First-principles data

When Pt3 Sc5 [P6_3/mcm] is calculated with r²SCAN, the mean atomic volume is 19 Å³/atom.

When Al3 Ge2 Ni1 Sc3 [P-62m] is calculated with r²SCAN, the mean atomic volume is 17 Å³/atom.

When praseodymium orthovanadate (PrVO4) [I4_1/a] is calculated with r²SCAN, the mean atomic volume is 13 Å³/atom.

When H3 Ni1 O7 S1 Tb1 [Pnma] is calculated with r2SCAN+U, the mean atomic volume is 10 Å³/atom. In experiments on H3 Ni1 O7 S1 Tb1 (Pnma), the volume is 10.14 Å³/atom (223 K, diffraction).

We ran HSE06 on Cu2 Se1 Si1 Te2 [Cmc2_1] and found that its mean atomic volume is 24 Å³/atom.

We ran HSE06 on Ga1 O6 Te1 Y1 [P-31c] and found that its mean atomic volume is 12 Å³/atom.

When Li2 Mg1 Si1 [P-43m] is calculated with r²SCAN, the mean atomic volume is 16 Å³/atom.

We ran r²SCAN on Pt3Si [C2/m] and found that its mean atomic volume is 15 Å³/atom.